Calculated properties

1. Cs2SeF2Cl4 (space group I4/mmm, no. 139): DFT-PBEsol (remark: without LO-TO splitting) highest Γ-point phonon frequency 449 1/cm
2. Ti3ZnGa3Ge2 (space group P-62m): DFT-HSE06 (remark: doubtful: it includes the strain energy of another functional's geometry) formation energy -0.25 eV per atom
3. W8Hg (space group I4/mmm), +1.2% uniaxial strain along [001]: CHGNet 0.3.0 (machine-learned potential) lowest q = 0 optical phonon frequency ν_opt (minus sign if imaginary) 49.65 1/cm
4. Mg3BN3 (space group P4/mmm, no. 123), at 15 GPa: DFT-r2SCAN volume 9.6 A^3/atom; vs expt.: Mg3BN3 (P63/mmc) at ambient pressure: volume = 12.46 Å³/atom (diffraction)